Within HSE06+D3(BJ), trigonal Ge3S4Se2 in P3m1, No. 156 is found to have a computed E_gap of 0.62 eV.
Within r2SCAN, InBr2I in P63/mmc is found to have a hole conductivity effective mass (directional harmonic mean) of 1.262 m0.
Within HSE06, GaB3N3As in P3m1 (remark: without LO-TO splitting) is found to have a highest optical phonon frequency at Γ of 1127 cm⁻¹.
rhombohedral In2SrP2 in R-3m, No. 166 was studied in WC (remark: doubtful: the gap is so narrow that the bands may be crossed or inverted), where its computed smallest valence-to-conduction band gap at the same k-point equals 0.089 eV.
rhombohedral Zn2Cd2CaSe5 in R3m, No. 160 was studied in PET-OMAD-S (machine-learned potential), where its ΔHf equals -0.79 eV/atom.
Within PBEsol, orthorhombic RuNb in Pmmn, No. 59 is found to have a ρ of 10.32 g/cm3, an average distance from each atom to its closest neighbor of 2.643 Å, a length of lattice vector a of 2.832 Å, a cell length b of 4.606 Å, a cell parameter along the c axis of 4.787 Å and an average of the 12 shortest interatomic distances from the Nb site of 2.821 Å.
cubic AgNi3N in Pm-3m, No. 221 (-3% biaxial strain in the (001) plane) was studied in r2SCAN, where its net magnetic moment μ equals 0.22 μ_B/atom.
Within PBEsol, RbCeS2 in R-3m (+1.2% uniaxial strain along [1-100]) is found to have a net magnetic moment μ of 0.25 μ_B/atom.
Within r2SCAN, orthorhombic TeSO4 in Ima2, No. 46 is found to have a ΔHf of -1.06 eV/atom.
orthorhombic ordered In0.75Al0.25P in Pmm2, No. 25 (on the lattice of In3AlAs4) was studied in M06-SX, where its computed E_gap equals 1.31 eV. In experiments on In0.75Al0.25P (alloy, P63mc), the band gap is 2.05 eV (nanostructure, 300 K, cathodoluminescence).
CuAg2Al in I4/mmm was studied in r2SCAN, where its density of states N(E) averaged over approximately EF ± 0.2 eV equals 0.270 states/eV per atom.
tetragonal Zn4La in I4/mmm, No. 139 (on the lattice of LaAu4) was studied in HSE06, where its computed E_gap equals 0.00 eV.
tetragonal Zn4CaSe5 in I-4m2, No. 119 was studied in PBEsol, where its ΔHf equals -0.84 eV/atom.
Within AM05, AuAg4 in Immm is found to have a ΔHf of -0.03 eV/atom.
Within PBEsol, tetragonal InAu2 in I4/mcm, No. 140 is found to have a cell volume per atom of 20.4 Å^3/atom.
Within HSE06, BeMgCd2TeSe3 in Cm (remark: doubtful: it includes the strain energy of another functional's geometry) is found to have a ΔH_mix relative to BeMgCd2Te4 (P-42m) and BeMgCd2Se4 (P-42m) of 15.19 meV per atom.
monoclinic K2Rb2CsH5 in C2/m, No. 12 was studied in r2SCAN, where its bulk modulus B0 equals 12 GPa.
Within r2SCAN, monoclinic CuAgC2 in C2/m, No. 12 is found to have a bulk modulus B0 of 146 GPa.
monoclinic BiIn6SbTe4 in C2/m, No. 12 was studied in r2SCAN, where its ΔHf equals -0.28 eV/atom.
AgRh2Si in P4/mmm was studied in r2SCAN, where its ab-plane electron-phonon resistivity at 300 K equals 7.747 μΩ-cm, its ρph(300 K) along c equals 14.77 μΩ-cm, its dimensionless electron–phonon coupling λel-ph equals 0.268 and its electronic mean free path at T = 300 K equals 14.61 nm.
triclinic MoLuO4Br in P-1, No. 2 (+1.6% uniaxial strain along [001]) was studied in DD-RSH-CAM+SOC, where its computed E_gap equals 4.40 eV.
Within DD-r2SCANH, rhombohedral tin disulfide in R-3m, No. 166 is found to have a computed E_gap of 2.30 eV. In experiments on SnS2 (P-3m1), the band gap is 2.34 eV (indirect absorption edge at 5-300 K).
CdIn2S4 in I-42m (+4.5% shear strain between [001] and [100]) was studied in PBE0+SOC, where its computed smallest valence-to-conduction band gap at the same k-point equals 2.962 eV. Measurements on unstrained CdIn2S4 (spinel, Fd-3m) find a smallest direct gap of 2.62 eV (300 K, allowed transition, optical).
Within r2SCAN+SOC, orthorhombic Sc3P2Se in Immm, No. 71 is found to have a density of states N(E) averaged over approximately EF ± 0.2 eV of 0.290 states/eV per atom.
orthorhombic AlZnPO in Pca2_1, No. 29 was studied in r2SCAN0, where its computed E_gap equals 3.23 eV.
rhombohedral MoTiS4 in R3m, No. 160 (-2.4% uniaxial strain along [1-100]) was studied in r2SCAN+D3(BJ), where its average lateral strain equals 0.575 %.
Within MS2, tetragonal MgNaKTe2 in I-4m2, No. 119 is found to have a computed E_gap of 2.32 eV.
monoclinic AuRb4HCl2 in P2/m, No. 10 was studied in r2SCAN, where its ΔHf equals -1.22 eV/atom.
orthorhombic magnesium selenate in Cmcm, No. 63 was studied in r2SCAN, where its computed smallest valence-to-conduction band gap at the same k-point equals 3.999 eV.
tetragonal PbPd7 in I4/mmm, No. 139 was studied in PET-OMAD-S (machine-learned potential) (remark: without LO-TO splitting), where its highest optical phonon frequency at Γ equals 211 cm⁻¹.
hexagonal Al3Hf4 in P6/mmm, No. 191 was studied in r2SCAN (remark: doubtful: two programs disagree under PBEsol), where its resistivity ρ at 300 K equals 21.5 μΩ-cm.
Within PBEsol, rhombohedral Cu3Ni4 in R3, No. 146 (on the lattice of Pt4Cu3) (remark: without LO-TO splitting) is found to have a highest optical phonon frequency at Γ of 160 cm⁻¹.